rigid-ion Morse (force field) gives MgTiO3 (space group #63) a lowest optical phonon at the zone centre (negative if imaginary) of 55.90 cm⁻¹.
r²SCAN+D3(BJ) predicts that Ruddlesden–Popper NaLaTiO4 has a lowest optical phonon at the zone centre (negative if imaginary) of 69.60 cm⁻¹, a mean electronic relative permittivity of 4.220, a long-wavelength refractive index (mean over directions) of 2.054 and a birefringence (extraordinary less ordinary index) of -0.100.
MACE-MPA-0 (machine-learned potential) gives LuSbO4 (space group I41/a) (on the lattice of LaSbO4) a lowest optical phonon at the zone centre (negative if imaginary) of 33.75 cm⁻¹.
PET-OMAD-S+D3(BJ) (machine-learned potential) gives ordered In0.8Ga0.2N (space group #44) a lowest optical phonon at the zone centre (negative if imaginary) of 74.30 cm⁻¹, a mean lattice thermal conductivity at 300 K of 49.01 W/(m K) and a mean lattice thermal conductivity at 300 K with a single isotope of each element of 49.70 W/(m K). In the lab, In0.8Ga0.2N (alloy, P63mc) shows a thermal conductivity of 5.3 W/(m K) (film, 723 nm, 295 K, time-domain thermoreflectance).
hybrid DFT (HSE06) predicts that Nb4CSb2P (space group P-3m1) has a lowest optical phonon at the zone centre (negative if imaginary) of 84.06 cm⁻¹.
hybrid DFT (HSE06) gives CaLaRu2Sn2 (space group #99) ((001) biaxial strain, ε = +4.5%) a lowest optical phonon at the zone centre (negative if imaginary) of 72.70 cm⁻¹.
hybrid DFT (HSE06) predicts that YCuSn (space group #129) has a lowest optical phonon at the zone centre (negative if imaginary) of 75.56 cm⁻¹.
DFT-PBEsol predicts that PtGe (space group P3m1) (on the lattice of SnGe) has a lowest optical phonon at the zone centre (negative if imaginary) of 33.82 cm⁻¹.